DFT results

DFT (PBEsol) gives AgAu2Pb (Cmc21) (on the lattice of AgAu2Sn) a bulk modulus of 122 GPa.
DFT (r2SCAN) predicts that ordered Ta0.5Nb1.5PtSi2 (Cm) has a crystal density of 10.49 g/cc, a mean nearest-neighbour distance of 2.477 angstrom, a cell parameter a of 8.606 angstrom, a unit cell dimension b of 5.223 angstrom, a c-axis lattice parameter of 7.541 angstrom and a cell angle beta (conventional cell) of 116.0 degrees.
DFT (r2SCAN) predicts that A15 Nb3Ir (+1% uniaxial strain along [111]) has a cell volume per atom of 17.1 A^3/atom. In experiments on unstrained Nb3Ir (Pm-3n), the volume is 16.92 Å³/atom (diffraction).
MACE-MPA-0 (machine-learned potential) gives Co6PdNi (Pmm2) a lowest zone-center optical phonon frequency (negative if imaginary) of 95.45 cm^-1.
BEEF-vdW gives Sc4ZrLi5 (P4/mmm) a cell volume per atom of 20.5 A^3/atom.
rev-vdW-DF2 predicts that SiSe2 (Ibam) (-0.75% uniaxial strain along [100]) (remark: doubtful: it relaxed to a cell whose proportions differ from the given one's by over 8%) has a conduction-band effective mass of 0.58 m₀.
PET-OMAD-S (machine-learned potential) predicts that Ag2CdGeSSe3 (Aem2) has a polycrystalline shear wave velocity of 1.611 km s⁻¹ and a Debye temperature Θ_D from the average sound velocity of 185.7 K.
DFT (PBEsol) gives RbPrSe2 (R-3m) (+1.6% biaxial strain in the (10-10) plane) a cell parameter a of 4.298 angstrom, a c-axis lattice parameter of 23.94 angstrom, a crystal density of 4.941 g/cc, a mean nearest-neighbour distance of 3.072 angstrom, a minimum distance from Rb to its nearest neighbors of 3.465 angstrom and a distance from Rb to its farthest first-shell neighbor of 3.474 angstrom. Experimentally, unstrained RbPrSe2 (R-3m) has a = 4.352, c = 23.655 Å (153 K, diffraction).